Simulation summary

In experiments on Al2 Ga1 N3 (alloy, P63mc), the band gap is 4.87 eV (film, optical transmittance and reflectance). When Al2 Ga1 N3 (P-3m1, no. 164) (biaxially strained by +2.4% in the (0001) plane, cell otherwise fixed) is calculated with HSE06@PBE, the calculated smallest direct gap is 3.508 eV.

When Hf1 Si1 (Cmmm, no. 65) is calculated with DFT (PBEsol), the density of states within about 0.2 eV of the Fermi level is 0.416 states/eV per atom.

We ran DFT (PBEsol) on Br3 Cs1 Pb1 (Amm2, no. 38) (+1.2% [010] uniaxial strain) and found that its mean electron mass is 0.22 electron masses.

When Mg2Zn2S3Se (P3m1) is calculated with SevenNet-0 (machine-learned potential), the volume is 23 Å³ per atom.

In experiments on unstrained NiSi2 (Fm-3m), the volume is 13.17 Å³/atom (diffraction). When NiSi2 (Fm-3m) (+1% biaxial strain in the (001) plane) is calculated with GFN1-xTB (tight binding), the volume is 15 Å³ per atom.

When Mo1 Se4 Ta1 (P-3m1, no. 164) is calculated with DFT-LDA, the calculated band gap is 0.0 eV.

Experimentally, unstrained ZnSe (F-43m) has a band gap of 2.58 eV (298 K). We ran DFT (PBEsol) on ZnSe (P63mc) (on the lattice of ZnS) and found that its calculated smallest direct gap is 1.914 eV.

When AlGa3O6 (Cm) is calculated with GFN1-xTB (tight binding), the volume is 11 Å³ per atom.

We ran DFT (PBEsol) on Nb1 Si1 (Cmmm, no. 65) and found that its volume is 15 Å³ per atom.

When Ba1 Ca1 H4 (Pmn21, no. 31) is calculated with PET-OMat-S (machine-learned potential), the lowest optical phonon at the zone centre (negative if imaginary) is 60.62 cm⁻¹.

We ran rev-vdW-DF2 on Co3 Fe1 (P4/mmm, no. 123) ((001)-plane biaxial strain: +1%) and found that its calculated band gap is 0.0 eV.

When Al1 Ge2 Sb1 Te5 (P3m1, no. 156) is calculated with rev-vdW-DF2, the energy of formation is -0.2 eV per atom.

In the lab, AlN (P63mc) shows a volume of 10.43 Å³/atom (diffraction). We ran PET-OMat-S (machine-learned potential) on wurtzite AlN (P63mc) and found that its volume is 11 Å³ per atom.

When Ge1 Mg1 O6 Sc2 (P21/c, no. 14) (under an applied pressure of 10 GPa) is calculated with DFT (r2SCAN) (remark: without LO-TO splitting), the top optical phonon is 750 cm⁻¹.

When Ni3Fe (Pm-3m) is measured, the volume is 11.14 Å³/atom (diffraction). We ran DFT (PBE) on L12 Ni3Fe and found that its volume is 11 Å³ per atom.

We ran DFT (r2SCAN) on Sr4Mg3MnF16 (Cm) and found that its net moment is 0.2 μB per atom.

When an atomically thin sheet of Nb1 Se4 W1 is calculated with PBE+SOC, the density of states within about 0.2 eV of the Fermi level is 0.583 states/eV per atom.

We ran DFT (r2SCAN) on an atomically thin sheet of Cd1 Cl4 Hg1 and found that its calculated band gap is 3.4 eV.

We ran DFT (PBE) on rhombohedral Cr2S3 and found that its lowest optical phonon at the zone centre (negative if imaginary) is 120.3 cm⁻¹.

We ran PBE+U on Nb1 O4 Ti1 (P21/c, no. 14) and found that its density of states within about 0.4 eV of the Fermi level is 0.385 states/eV per atom, its spin polarisation near the Fermi level is 60.42 % and its largest spin moment on one atom is 0.500 μB.

We ran PBE+D3(BJ) on In4 S1 Se3 (P3m1, no. 156) ((0001)-plane biaxial strain: -2%) and found that its volume is 28 Å³ per atom.

When Sr2HfZrO6 (Pmma) is calculated with DFT (PBEsol), the energy of formation is -3.5 eV per atom.

We ran WC on Mg1 Mn1 Se1 Te1 (Pmm2, no. 25) and found that its mean electron mass is 0.57 electron masses.

We ran MACE-MPA-0 (machine-learned potential) on an atomically thin sheet of Fe1 H2 O2 (biaxially strained in plane by -0.5%) and found that its lowest optical phonon at the zone centre (negative if imaginary) is 188.0 cm⁻¹.